{"compound": "Cs2BiReO6", "space_group": "R3m", "system": "gap: HSE06, wavelength: 589, thickness: 500", "method": "HSE06, changed by as much as spin-orbit coupling changes PBE's", "calculated band gap with SOC [eV]": 3.77}
{"compound": "orthorhombic Ge2SbP3", "space_group": "Pnma", "system": "temperature: 300, carriers: holes, doping: 19", "method": "r2SCAN", "calculated band gap with SOC [eV]": 1.50}
{"compound": "orthorhombic InGa2AsP2", "space_group": "Imm2", "system": "temperature: 300, carriers: holes, doping: 19", "method": "r2SCAN's bands with HSE06's correction to the gap (with spin-orbit coupling)", "calculated band gap with SOC [eV]": 1.58}
{"compound": "LiSmSe2", "space_group": "P3m1", "system": "temperature: 300, carriers: holes, doping: 19", "method": "derived from HSE06 and from r2SCAN's bands with HSE06's correction to the gap (with spin-orbit coupling)", "remark": "4f levels left out", "calculated band gap with SOC [eV]": 2.67}
{"compound": "CaHfBr6", "space_group": "P-31m", "method": "r2SCAN's bands with HSE06's correction to the gap (with spin-orbit coupling)", "calculated band gap with SOC [eV]": 3.71}
{"compound": "orthorhombic Sr4SnTe5", "space_group": "Imm2", "system": "gap: HSE06, wavelength: 589, thickness: 500", "method": "HSE06 (with r2SCAN's spin-orbit coupling added)", "calculated band gap with SOC [eV]": 1.14, "calculated E_g^dir − E_g (with SOC) [eV]": 0.00}
{"compound": "Ag2ZnSiS4", "space_group": "Pc", "system": "temperature: 300, bands: hse06, carriers: holes, doping: 19", "method": "derived from HSE06 and from r2SCAN's bands fitted to HSE06's (with spin-orbit coupling)", "calculated band gap with SOC [eV]": 2.92, "expt.": "band gap 3.28 eV (monoclinic, direct)"}
{"compound": "trigonal Sm2O2S", "space_group": "P-3m1", "method": "derived from HSE06 and from r2SCAN's bands with HSE06's correction to the gap (with spin-orbit coupling)", "remark": "4f levels left out", "calculated band gap with SOC [eV]": 3.89}
{"compound": "trigonal Ga2Al4O9", "space_group": "P-3c1", "system": "temperature: 300, bands: hse06, carriers: holes, doping: 19", "method": "derived from HSE06 and from r2SCAN's bands fitted to HSE06's (with spin-orbit coupling)", "calculated band gap with SOC [eV]": 6.59}
{"compound": "wurtsalt ZnZrN2", "space_group": "P3m1", "system": "temperature: 300, carriers: holes, doping: 19", "method": "r2SCAN's bands with HSE06's correction to the gap (with spin-orbit coupling)", "calculated band gap with SOC [eV]": 3.20}
{"compound": "cubic Mg3SbN", "space_group": "Pm-3m", "system": "gap: HSE06, wavelength: 589, thickness: 500", "method": "HSE06, changed by as much as spin-orbit coupling changes PBE's", "calculated band gap with SOC [eV]": 1.27, "expt.": "Mg3SbN (Pm-3m): smallest direct gap 1.3 eV (film, 295 K, optical absorption onset)"}
{"compound": "orthorhombic CsCuO2", "space_group": "Cmcm", "method": "derived from HSE06 and from r2SCAN's bands fitted to HSE06's (with spin-orbit coupling)", "calculated band gap with SOC [eV]": 3.06}
{"compound": "rhombohedral MgIBr", "space_group": "R3m", "method": "r2SCAN's bands with HSE06's correction to the gap (with spin-orbit coupling)", "calculated band gap with SOC [eV]": 3.88}
{"compound": "Tm2O2Se", "space_group": "P-3m1", "system": "temperature: 300, carriers: holes, doping: 19", "method": "r2SCAN's bands with HSE06's correction to the gap (with spin-orbit coupling)", "remark": "4f levels left out", "calculated band gap with SOC [eV]": 2.91}
{"compound": "orthorhombic BeIBr", "space_group": "Pmm2", "system": "temperature: 300, carriers: holes, doping: 19", "method": "r2SCAN's bands with HSE06's correction to the gap (with spin-orbit coupling)", "calculated band gap with SOC [eV]": 3.45}
{"compound": "trigonal LuCuCd2Se4", "space_group": "P3m1", "system": "temperature: 300, bands: hse06, carriers: electrons, doping: 19", "method": "derived from HSE06 and from r2SCAN's bands fitted to HSE06's (with spin-orbit coupling)", "calculated band gap with SOC [eV]": 1.50}
{"compound": "orthorhombic PdGeS3", "space_group": "Pmma", "system": "temperature: 300, bands: hse06, carriers: holes, doping: 19", "method": "derived from HSE06 and from r2SCAN's bands fitted to HSE06's (with spin-orbit coupling)", "calculated band gap with SOC [eV]": 2.46}
{"compound": "orthorhombic Cu2ZnSiS4", "space_group": "Pmn2_1", "system": "temperature: 300, bands: hse06, carriers: holes, doping: 19", "method": "derived from HSE06 and from r2SCAN's bands fitted to HSE06's (with spin-orbit coupling)", "calculated band gap with SOC [eV]": 2.64, "expt.": "band gap 2.94 eV (orthorhombic, wurtzite-derived)"}
{"compound": "triclinic Cs3Nb2Cl15", "space_group": "P-1", "system": "temperature: 300, bands: hse06, carriers: holes, doping: 19", "method": "derived from HSE06 and from r2SCAN's bands fitted to HSE06's (with spin-orbit coupling)", "calculated band gap with SOC [eV]": 2.94}
{"compound": "triclinic HgCdV4O12", "space_group": "P-1", "method": "HSE06", "calculated band gap with SOC [eV]": 3.16}
{"compound": "tetragonal MgZnGeSe4", "space_group": "I-4", "system": "temperature: 300, carriers: holes, doping: 19", "method": "r2SCAN's bands with HSE06's correction to the gap (with spin-orbit coupling)", "calculated band gap with SOC [eV]": 2.78}
{"compound": "ScRhTe", "space_group": "F-43m", "system": "temperature: 300, carriers: electrons, doping: 19", "method": "r2SCAN's bands with HSE06's correction to the gap (with spin-orbit coupling)", "calculated band gap with SOC [eV]": 0.93}
{"compound": "CaO", "system": "temperature: 300, bands: hse06, carriers: holes, doping: 19", "method": "derived from HSE06 and from r2SCAN's bands fitted to HSE06's (with spin-orbit coupling)", "calculated band gap with SOC [eV]": 5.30, "expt.": "band gap 7.0 eV"}
{"compound": "CdZnTe2", "space_group": "I-42d", "method": "r2SCAN's bands with HSE06's correction to the gap (with spin-orbit coupling)", "calculated band gap with SOC [eV]": 1.63}